DFT results

crystal & space group & case & theory & remark & result & experiment \\
\hline
monoclinic PtRu3GeSi3 & #6 & - & PET-OMat-S (machine-learned potential) & - & lowest Γ-point phonon frequency excluding acoustic modes (imaginary reported as negative) 93.87 cm⁻¹ & - \\
cubic ordered LuSb0.75P0.25 & #221 & - & PBE & doubtful & longitudinal wave velocity of the polycrystalline aggregate 3.756 km s⁻¹; vt (polycrystal) 2.176 km s⁻¹; θD from the mean sound velocity 241.0 K & - \\
tetragonal YPbPS & #123 & biaxially strained by +1.2% in the (001) plane & rVV10 & - & N(E) within ~0.2 eV of EF 0.067 states/eV per atom & - \\
tetragonal Ca3Cu2O4Cl2 & #139 & biaxially strained by -1% in the (001) plane & PBE & - & strain energy Es 2.188 meV atom⁻¹; half-trace of the in-plane stress tensor (compression negative) -2.387 GPa & - \\
trigonal ordered Sn0.25Si0.75O2 & #143 & at a pressure of 1.5 GPa & rigid-ion Morse (force field) & - & volume per atom 18 Å^3/atom & - \\
zinc-blende ZnS & - & - & TPSS & doubtful: it includes the strain energy of another functional's geometry & energy relative to the R3m (form 1) phase -0.24 meV atom⁻¹ & - \\
tetragonal PtNi2 & #139 & ε_[110] = -0.8%, uniaxial & MEAM (force field) & doubtful: it relaxed to a cell whose proportions differ from the given one's by over 8% & strain energy Es 0.195 meV atom⁻¹; uniaxial stress (tension positive) -0.626 GPa & - \\
monoclinic CsMnAs2Te7 & #5 & - & PBE & - & ⟨dNN⟩ (Mn site, 6-fold coordination) 2.674 Å & - \\
NiTi & P4/mmm & - & PBEsol & doubtful: it includes the strain energy of another functional's geometry & relative energy E_rel vs. the CsCl-type polymorph 12.98 meV atom⁻¹ & - \\
CoNiCuIn & F-43m & on the lattice of CoNiCuAl & RPBE & - & average vF 2.324 10⁵ m/s; largest single-site spin moment (m_max) 0.655 μB & - \\
tetragonal Ti2CoAl & #123 & - & PBE & - & ρ 5.133 g/cm³; average nearest-neighbor distance ⟨dNN⟩ 2.634 Å; cell parameter a 2.815 Å; cell parameter along the c axis 7.413 Å; ⟨dNN⟩ (Co site, 8-fold coordination) 2.573 Å & - \\
monoclinic ZrSSe & #11 & - & PBE+D3(BJ) & - & E_f -1.5 eV per atom & - \\
orthorhombic ordered PbS0.5Se0.25Te0.25 & #65 & - & PBEsol & - & volume per atom 28 Å^3/atom & - \\
fcc iron & #225 & - & PBE & not the ground state & volume per atom 11 Å^3/atom & volume = 11.58 Å³/atom (diffraction) \\
orthorhombic SrSn6N8 & #44 & - & r2SCAN & - & volume per atom 19 Å^3/atom & - \\
skutterudite iridium triantimonide & - & ε_[111] = -2.4%, uniaxial & AM05 & - & calculated energy gap 0.2 eV & - \\
Y4Fe3Rh6Si5 & R-3m & - & PBE & - & E_f -0.8 eV per atom & - \\
tetragonal Ge2ZrSnO6 & #123 & at a pressure of 8 GPa & LDA & - & volume per atom 13 Å^3/atom & - \\
tetragonal PbMgCdSn2S5 & #107 & - & PET-OMAD-S (machine-learned potential) & without LO-TO splitting & highest-frequency Γ mode without LO–TO splitting 314 cm⁻¹ & - \\
rhombohedral ordered GaP0.25As0.75 & #160 & using the In4PAs3 cell parameters & HSE06 & - & calculated energy gap 0.0 eV & GaP0.25As0.75 (alloy, F-43m): band gap = 1.72 eV (film, photoluminescence) \\
tetragonal ordered Hf0.5Zr0.5O2 & #88 & - & r2SCAN & - & total-energy difference E − E_I-4m2 -3.46 meV atom⁻¹ & - \\
hexagonal Ga3NO3 & #176 & +1% (0001) biaxial strain, out-of-plane dimension fixed & PET-OMAD-S (machine-learned potential) & - & strain energy Es 2.615 meV atom⁻¹; half-trace of the in-plane stress tensor (compression negative) 3.162 GPa & - \\
monoclinic ordered MoS0.25Se1.75 & #8 & biaxially strained by +1.6% in the (100) plane & GFN1-xTB (tight binding) & - & average electron effective mass 0.95 m₀ & - \\
half-Heusler MgNiBi & - & at a pressure of 2 GPa & PBE & - & volume per atom 20 Å^3/atom & - \\
blue gold (AuIn2) & - & biaxially strained by +0.5% in the (001) plane & MACE-MPA-0 (machine-learned potential) & - & strain energy Es 0.273 meV atom⁻¹; half-trace of the in-plane stress tensor (compression negative) 0.354 GPa & - \\
orthorhombic ordered Zr0.5Ti0.5GeSi & #22 & biaxially strained by -0.75% in the (001) plane & PBE & - & longest Si bond length in the first coordination shell 2.932 Å; out-of-plane strain normal to (001) 0.222 % & - \\
orthorhombic PdFe2 & #69 & - & AM05 & - & N(E) within ~0.2 eV of EF 0.816 states/eV per atom; average vF 3.437 10⁵ m/s; spin polarisation of the electronic states near the Fermi level -60.45 %; largest single-site spin moment (m_max) 2.755 μB & - \\
IrPtNi6Si8 & Pm & - & PBEsol & - & ρ 7.977 g/cm³; average nearest-neighbor distance ⟨dNN⟩ 2.294 Å; cell parameter a 5.194 Å; b-axis length 3.390 Å; cell parameter along the c axis 11.40 Å; lattice angle β of the conventional cell 90.14 degrees & - \\
AgAu2 & Immm & -3% biaxial strain in the (001) plane & LDA & - & lowest Γ-point phonon frequency excluding acoustic modes (imaginary reported as negative) 73.21 cm⁻¹ & - \\
trigonal LaYO3 (lanthanum yttrium oxide) & #156 & ε_[1-100] = +1.2%, uniaxial & LDA & - & calculated energy gap 3.9 eV & - \\
BaSrZrPbO6 & Pmmm & - & PBEsol & - & lowest Γ-point phonon frequency excluding acoustic modes (imaginary reported as negative) -136.5 cm⁻¹ & - \\
ordered AsSeBr0.25Cl0.25I0.5 & - & nanosheet, uniaxial ε = +1.5% along the shortest lattice translation & PBEsol & doubtful: the k-points may have missed a band edge, or a crossing of bands & conduction band minimum below the vacuum level 4.2 eV & - \\